1. Ga6AlAs7 [C2, #5], Al_Ga^× (site 2 of 3), relative to the pure elements, supercell of 56 atoms: LDA (remark: doubtful: it includes the strain energy of another functional's geometry) defect formation energy -0.3 eV
2. ordered PbSe0.5Te0.5(100) surface [Pmn2_1, #31], 9.1 Å slab: GW (G0W0 from r2SCAN) calculated band gap 1.6 eV; vs measured: bulk PbSe0.5Te0.5 (alloy, Fm-3m): band gap = 0.3 eV (300 K, optical gap)
3. SrIrIn2Ga2 [Pmma], (001) surface, 21.8 Å film: PBEsol work function 3.1 eV
4. Ba2TaRuO6 [P4/mmm, #123], P_O (next to 2 Ta), 1/24 substitution: LDA (remark: doubtful: it includes the strain energy of another functional's geometry) substitution energy 8.7 eV
5. Hf6NiTe2 [P31m, #157], V_Hf^× (11-fold site), 27 atoms per supercell: HSE06 density of states within about 0.4 eV of the Fermi level 0.477 states/eV per atom
6. Ca2MnSbO6 [C2/m, #12]: TASK (remark: not the ground state) largest spin moment on one atom 3.845 μB
7. CaYPt4In2 [P-6m2, #187]: PET-OMat-S (machine-learned potential) elastic constant C44 31.28 GPa, Poisson's ratio (Hill average) 0.345, longitudinal speed of sound in a polycrystal 3.493 km/s, transverse speed of sound in a polycrystal 1.700 km/s, elastic Debye temperature 206.6 K
8. Au2Ag3Zn6 [C2/m], (100) surface, 18.7 Å film: GAM work function 4.2 eV
9. ordered Sn0.4375Ge0.125Si0.4375 [P2, #3], Sn_Ge^×, 32 atoms per supercell: OFR2 density of states within about 0.4 eV of the Fermi level 0.044 states/eV per atom
10. Mg4PdAu2, (0001)-oriented slab, about 15 Å thick, orientation given in the ordered crystal's axes, with aluminum in place of the outermost magnesium: HSE06 density of states within about 0.2 eV of the Fermi level 0.238 states/eV per atom
11. V2Mo13 [P-1], (110) surface, 8.3 Å film: r2SCAN+SOC density of states within about 0.2 eV of the Fermi level 0.817 states/eV per atom
12. SrPdAuSn2(100) surface [P4/nmm, #129], 9.3 Å slab: rMS-RPBEl work function 3.8 eV